At the r²SCAN level, ZrHfBr₈ [P2] shows a cell volume per atom of 34.7 Å3/atom.
At the r²SCAN+rVV10 level, PbVO₄H [P-1] shows a cell volume per atom of 13.7 Å3/atom.
According to r²SCAN, HfIrGe [Pnma] has a cell volume per atom of 16.4 Å3/atom.
According to r²SCAN, TlPt₃Pd₅SrSi₈ [P1] has a cell volume per atom of 17.9 Å3/atom.
At the r²SCAN level, Ga₅Ni₈Fe₂Nb [P4/mmm] shows a cell volume per atom of 12.1 Å3/atom.
Experimentally, VYO4 (I41/amd) has a volume of 13.28 Å³/atom (diffraction). According to r²SCAN+U, scheelite-type VYO₄ [I4₁/a] has a cell volume per atom of 11.8 Å3/atom.
According to r²SCAN, Cu₃Ba₂Tl₂F₁₂ [Pn-3] has a cell volume per atom of 15.1 Å3/atom.
According to r²SCAN, Be₂SrAs₂ [P-3m1] has a cell volume per atom of 19.1 Å3/atom.
At the r²SCAN level, V₄SiC₃ [P6₃/mmc] shows a cell volume per atom of 10.1 Å3/atom.
According to r²SCAN, GaV₈Si₇As₈ [P-4m2] has a cell volume per atom of 14.3 Å3/atom.
According to r²SCAN, Mn2FeAl4Si2 [I4/mmm] has a cell volume per atom of 12.1 Å3/atom.
At the r²SCAN level, MoTiB₃ [Cmcm] shows a cell volume per atom of 9.2 Å3/atom.
At the r²SCAN+rVV10 level, NaAlSnP2 [R3m] shows a cell volume per atom of 23.3 Å3/atom.
According to r²SCAN, Hf₂GeSi₃ [Pmmn] has a cell volume per atom of 16.6 Å3/atom.
At the r²SCAN level, MoSc₂C₂Cl [P6₃/mmc] shows a cell volume per atom of 13.5 Å3/atom.
According to r²SCAN, HfPb₃O₈ [P-42₁m] has a cell volume per atom of 13.7 Å3/atom.
Experimentally, In5AgSe8 (P-42m) has a volume of 27.86 Å³/atom (diffraction). According to r²SCAN+rVV10, In₅AgSe₈ [Pmma] has a cell volume per atom of 26.2 Å3/atom.
In experiments on Zr2La2O7 (Fd-3m), the volume is 14.26 Å³/atom (diffraction). At the r²SCAN level, Zr₂La₂O₇ pyrochlore shows a cell volume per atom of 14.4 Å3/atom.
When BaNbO3 (Pm-3m) is measured, the volume is 13.18 Å³/atom (diffraction). According to r²SCAN, BaNbO3 [P63/mmc] has a cell volume per atom of 14.2 Å3/atom.
At the r²SCAN level, HoPb₂NaO₆ [Pmc2₁] shows a cell volume per atom of 13.4 Å3/atom.
According to r²SCAN, In₃LuO₆ [P-3] has a cell volume per atom of 13.0 Å3/atom.
At the r²SCAN level, Si₂C₃H₆ [R-3c] shows a cell volume per atom of 8.7 Å3/atom.
According to r²SCAN, Be₁₅ZnSe₁₆ [C2/m] has a cell volume per atom of 16.2 Å3/atom.
According to r²SCAN, Hf₂CS₂ [P-3m1] has a cell volume per atom of 18.6 Å3/atom.
According to r²SCAN+rVV10, Bi₇Se₁₁ [P-3m1] has a cell volume per atom of 28.9 Å3/atom.
According to r²SCAN, NiFe₃ [Cmmm] has a cell volume per atom of 11.5 Å3/atom.
According to HSE, LiY7Ni7TiF40 [P1] has a cell volume per atom of 14.2 Å3/atom.
When Ga3Pt2 (P-3m1) is measured, the volume is 15.95 Å³/atom (diffraction). According to r²SCAN+rVV10, Ga₃Pt₂ [R-3m] has a cell volume per atom of 15.2 Å3/atom.
According to r²SCAN+rVV10, Ni₄CsGe₃ [P4/mmm] has a cell volume per atom of 18.3 Å3/atom.
According to r²SCAN+rVV10, Rb₂ClF·2H₂O [Pmm2] has a cell volume per atom of 17.0 Å3/atom.
According to r²SCAN, Cu7Se4 [I41/amd] has a cell volume per atom of 16.7 Å3/atom.
At the r²SCAN level, Pt₇Ni₄ [P-1] shows a cell volume per atom of 13.9 Å3/atom.